First-principles data

InMnO<sub>3</sub> [P6<sub>3</sub>/mmc], (0001) in-plane biaxial strain of -0.8% by HSE06 hybrid DFT (remark: not the ground state) → maximum site-projected spin moment 3.326 μ_B; vs expt.: unstrained InMnO3 (hexagonal manganite, P63cm): ordered moment 3.25 μB (for Mn, 1.5 K, neutron powder diffraction)
ordered W<sub>0.5</sub>Mo<sub>0.5</sub>Te<sub>2</sub> [P-3m1], (0001) in-plane biaxial strain of -1.5% by rev-vdW-DF2 → electron effective mass m* 0.46 m_0
CoCu3 [Pmmm], +2% biaxial strain in the (001) plane by SevenNet-l3i5 (machine-learned potential) → volume 11.9 Å^3/atom
HgBr<sub>2</sub> (mercury dibromide) [P4<sub>2</sub>/nmc], (001) in-plane biaxial strain of -3%, no out-of-plane cell relaxation by HSE06@PBE → calculated band gap E<sub>g</sub> 2.32 eV; vs expt.: unstrained HgBr2 (Cmc21): band gap 3.6 eV
RuCo<sub>2</sub>Ni<sub>2</sub>Si<sub>10</sub> [R3m] by GGA-PBEsol → average DOS within approximately ±0.4 eV of the Fermi level 0.267 states/eV per atom
ZnTe (zinc telluride) [P6<sub>3</sub>mc] by GGA-PBEsol → volume 27.7 Å^3/atom; vs expt.: ZnTe (F-43m): volume 28.22 Å³/atom (diffraction)
ordered Ta<sub>0.2</sub>Nb<sub>0.8</sub>N [R-3m], at p = 12 GPa by MACE-MPA-0 (machine-learned potential) → volume 10.7 Å^3/atom
CaZn<sub>2</sub> [P6/mmm], (0001) in-plane biaxial strain of +2%, no out-of-plane cell relaxation by GGA-PBE → average DOS within approximately ±0.2 eV of the Fermi level 0.670 states/eV per atom, average v<sub>F</sub> 5.709 10⁵ m/s, average in-plane normal stress (+ tensile, − compressive) 2.146 GPa
Li3Pb [Fm-3m], on the lattice of Li3Au by WC → average DOS within approximately ±0.2 eV of the Fermi level 0.266 states/eV per atom, average v<sub>F</sub> 9.456 10⁵ m/s
SnAl [P6<sub>3</sub>/mmc] by GGA-PBEsol → volume 28.3 Å^3/atom
scheelite strontium tungsten oxide, (001) in-plane biaxial strain of -3% by WC → hole effective mass m<sub>h</sub>* harmonically averaged over directions 2.259 m_0
Pb<sub>4</sub>Nb<sub>2</sub>O<sub>9</sub> [P-3m1] by GGA-PBEsol → hole effective mass m<sub>h</sub>* harmonically averaged over directions 1.506 m_0
SmVO3 [Pm-3m] by GGA-PBEsol → volume 11.0 Å^3/atom; vs expt.: volume 11.77 Å³/atom (diffraction)
NbMoTiVSi4 [Pmm2], +1.2% biaxial strain in the (010) plane by GGA-PBEsol → lattice constant a 3.122 Å, b lattice parameter 7.767 Å, cell length c 4.811 Å, mass density 5.693 g/cm³, mean nearest-neighbour (NN) spacing 2.552 Å, minimum first-shell distance around Si 2.509 Å
Ca7La [P-6m2], -2% biaxial strain in the (0001) plane by SevenNet-0 (machine-learned potential) → volume 40.5 Å^3/atom
PtPd<sub>2</sub>NiSi<sub>4</sub> [Pm] by GGA-PBEsol (remark: doubtful: it includes the strain energy of another functional's geometry) → formation energy from the elements -0.63 eV per atom
CaPb<sub>3</sub> [Pm-3m], at the lattice parameters of LaPb<sub>3</sub> by GGA-PBEsol (remark: doubtful) → average DOS within approximately ±0.2 eV of the Fermi level 0.369 states/eV per atom, average v<sub>F</sub> 5.289 10⁵ m/s
IrAsI, nanosheet, biaxial strain ε<sub>∥</sub> = -1.5% by GGA-PBEsol (remark: doubtful) → E<sub>vac</sub> − E<sub>F</sub> 4.32 eV
ordered Cu<sub>3</sub>Sn<sub>0.5</sub>Ge<sub>0.5</sub> [Pmm2] by GGA-PBE → maximum first-shell bond length around germanium 2.773 Å
InAl2PAs2 [Imm2], +1.2% biaxial strain in the (010) plane by GGA-PBE → minimum optical phonon frequency ω<sub>min</sub> at the Γ point (imaginary modes negative) 76.32 cm⁻¹
Bi<sub>2</sub>Te<sub>3</sub> (dibismuth tritelluride) [R-3m] by GFN1-xTB (tight binding) → volume 30.2 Å^3/atom; vs expt.: volume 33.87 Å³/atom (diffraction)
Mo4Se4TeS3 [Cm], +1% uniaxial strain along [100] by GFN1-xTB (tight binding) (remark: doubtful) → hole effective mass m<sub>h</sub>* harmonically averaged over directions 1.668 m_0
ordered MoS<sub>0.5</sub>Se<sub>1.5</sub> [P3m1], (0001) in-plane biaxial strain of +2%, no out-of-plane cell relaxation by PBE+D3(BJ) → hole effective mass m<sub>h</sub>* harmonically averaged over directions 0.792 m_0, E<sub>strained</sub> − E<sub>unstrained</sub> 10.89 meV/atom, average in-plane normal stress (+ tensile, − compressive) 4.496 GPa
CoNi<sub>3</sub>Si<sub>8</sub> [Pmmm], (001) in-plane biaxial strain of +2% by PET-MAD-S 1.6 (machine-learned potential) → minimum optical phonon frequency ω<sub>min</sub> at the Γ point (imaginary modes negative) 136.5 cm⁻¹
ordered AlSe<sub>0.5</sub>S<sub>0.5</sub> [P-6m2], (0001) in-plane biaxial strain of +4.5%, no out-of-plane cell relaxation by PBE+D3(BJ) → hole effective mass m<sub>h</sub>* harmonically averaged over directions 0.560 m_0, E<sub>strained</sub> − E<sub>unstrained</sub> 33.88 meV/atom, average in-plane normal stress (+ tensile, − compressive) 4.865 GPa
NaBiS<sub>2</sub> (sodium bismuth disulfide) [I4<sub>1</sub>/amd] by PBE+D3(BJ) → calculated lowest direct bandgap 0.950 eV; vs expt.: NaBiS2 (alloy, Fm-3m): band gap 1.4 eV (nanostructure, optical absorption)
Ag<sub>2</sub>NiSn [Pm] by SevenNet-0 (machine-learned potential) → minimum optical phonon frequency ω<sub>min</sub> at the Γ point (imaginary modes negative) 42.36 cm⁻¹
HfNbN<sub>2</sub> [Pmma] by GGA-PBE → volume 11.3 Å^3/atom
beta-Si3N4 [P63/m], started as P63/m by GGA-PBEsol → minimum optical phonon frequency ω<sub>min</sub> at the Γ point (imaginary modes negative) 173.9 cm⁻¹, average ε<sub>∞</sub> 4.311; vs expt.: electronic permittivity 4
ReO3-type molybdic anhydride [Pm-3m] by GGA-PBE → polycrystalline shear modulus in the Voigt-Reuss-Hill approximation 112.2 GPa, Hill Young's modulus E<sub>H</sub> 285.6 GPa, second-order elastic constant C<sub>11</sub> 536.3 GPa, second-order elastic constant C<sub>12</sub> 46.52 GPa, second-order elastic constant C<sub>44</sub> 62.42 GPa, Hill-averaged Poisson ratio 0.273
FeCoW2O8 [P2], +3% biaxial strain in the (001) plane by GGA-PBE → net spin moment 0.58 μB/atom
Ba2MgGe2O7 [P-421m] by DFT-LDA → hole effective mass m<sub>h</sub>* harmonically averaged over directions 7.515 m_0